First-principles data

Formula & Space group & Case & Theory & Remark & Result & experiment \\
\hline
RbBiOTe & R3m & - & r2SCAN+rVV10 & - & CBM effective mass 0.28 m_0 & - \\
YCu2GeAs & I4mm & lattice parameters set to YRu2GeAs values & LDA & doubtful & density of states within about 0.2 eV of the Fermi energy 0.447 states/eV per atom & - \\
Ti4GaIn & P-6m2 & - & PET-MAD-S 1.6 (machine-learned potential) & - & E_f -0.30 eV atom⁻¹ & - \\
La3YSc4Sb4 & I4mm & shear strain of +1.8% between the [001] and [100] directions & r²SCAN & - & lowest Γ-point phonon frequency excluding acoustic modes (imaginary reported as negative) 75.73 cm-1 & - \\
GeGa2O4 & Ama2 & (010) biaxial strain, ε_∥ = +2%, ε_⊥ = 0 & PBEsol & - & lowest Γ-point phonon frequency excluding acoustic modes (imaginary reported as negative) 41.39 cm-1; relative permittivity ε_r (electronic contribution, averaged over directions) 3.853; long-wavelength refractive index n_∞ averaged over polarisation directions 1.963 & - \\
Ba3P2 & P-3m1 & - & r²SCAN & - & E_f -1.22 eV atom⁻¹ & Ba3P2 (phase not stated): formation enthalpy -118 kcal/mol (298 K) \\
AuAs & I4/mmm & lattice parameters set to AuSb values & r²SCAN & - & average nearest-neighbor distance ⟨d_NN⟩ 2.655 Å; mean bond length between the As site and its 6 nearest neighbours 2.846 Å & - \\
Na2Ba2BiSb & P-4m2 & - & r²SCAN & doubtful & harmonic mean of the directional hole effective masses 1.102 m_0 & - \\
SnHgSe2 & R3m & - & PET-MAD-S 1.6 (machine-learned potential) & - & E_f -0.22 eV atom⁻¹ & - \\
Nb2AgC & R-3m & - & PBEsol & without LO-TO splitting & ω_max(Γ) 668 cm-1 & - \\
Cd4GeS5 & I4/mmm & - & PET-MAD-S 1.6 (machine-learned potential) & - & lowest Γ-point phonon frequency excluding acoustic modes (imaginary reported as negative) -159.5 cm-1 & - \\
LaIrGa3 & I4mm & lattice parameters set to LaNiGa3 values & HSE06 & - & density of states within about 0.2 eV of the Fermi energy 0.462 states/eV per atom & - \\
Na2SnGeCl6 & R3 & -1% uniaxial strain along [1-100] & PBEsol+D3(BJ) & - & calculated bandgap 3.60 eV & - \\
Al3As2Sb & P3m1 & - & PBEsol & without LO-TO splitting & ω_max(Γ) 367 cm-1 & - \\
SrNiSi & P4/nmm & - & r2SCAN+rVV10 & - & E_f -0.52 eV atom⁻¹ & - \\
MnRuP4 & P2/m & - & vdW-DF-cx & - & magnetization M 0.17 μ_B/atom & - \\
MoSe3 & Im-3 & - & PBEsol & - & volume per atom 21.3 Å^3/atom & - \\
BaIn2 & Imma & - & r²SCAN & - & d_max from Ba to its first coordination shell 4.382 Å & - \\
ZrRuPdSi2 & I-4m2 & - & r²SCAN & - & phonon contribution to the basal-plane electrical resistivity at room temperature 30.00 μΩ-cm; c-axis ρ_e-ph at room temperature 16.17 μΩ-cm; electron-phonon coupling strength λ 0.458; electron mean free path (EMFP) at room temperature 6.210 nm & - \\
brookite TiO2 & Pbca & shear strain of +6.75% between the [100] and [001] directions & PBEsol & - & calculated bandgap 2.36 eV & unstrained TiO2 (brookite, Pbca): band gap 3.0 eV \\
Gd3Pd2Rh4In3 & Imm2 & - & HISS & doubtful: the cell and its end members may not have kept one structure & enthalpy of mixing ΔH_mix from the Fm-3m end members GdPd2In and GdRh2In 45.38 meV atom⁻¹ & - \\
Ga2SSe2 & Cm & - & TM & doubtful: the cell isn't fully relaxed & volume per atom 23.2 Å^3/atom & - \\
Ga2In3N5 & R3m & - & HSE12+SOC & - & calculated bandgap 1.37 eV & - \\
In4AlSb5 & I-4 & - & AK13 & - & CBM effective mass 0.05 m_0 & - \\
YTiPtPd & F-43m & - & vdW-DF2 & - & volume per atom 20.2 Å^3/atom & - \\
CuGaI4 & I-4 & at 1.5 GPa & r²SCAN & - & volume per atom 33.9 Å^3/atom & CuGaI4 (I-4) at ambient pressure: volume 35.91 Å³/atom (diffraction) \\
SrRuGa & P4/nmm & - & PBEsol & - & density of states within about 0.2 eV of the Fermi energy 0.693 states/eV per atom; VRH shear modulus G 23.07 GPa; VRH Young's modulus 58.89 GPa; C11 110.4 GPa; C12 57.42 GPa; C13 20.73 GPa & - \\
Ta3Sn & Pm-3n & -2.4% biaxial strain in the (001) plane & r²SCAN & - & volume per atom 18.0 Å^3/atom & unstrained Ta3Sn (Pm-3n): volume 18.36 Å³/atom (diffraction) \\
InSCl & P21/m & - & HSE06+D3 & - & calculated bandgap 3.40 eV & - \\
HfTi2GeC4 & P3m1 & - & HSE06 & - & calculated bandgap 1.50 eV & - \\
B35 FeGe & - & -1.5% isotropic strain within the (10-10) plane & r²SCAN & - & magnetization M 1.07 μ_B/atom & unstrained FeGe (B20, P213): saturation moment per atom 0.5 μB (bulk, field-saturated helimagnet) \\
TaNbAl4 & F-43m & lattice parameters set to ZrNbAl4 values & OFR2 & - & calculated bandgap 0.00 eV & - \\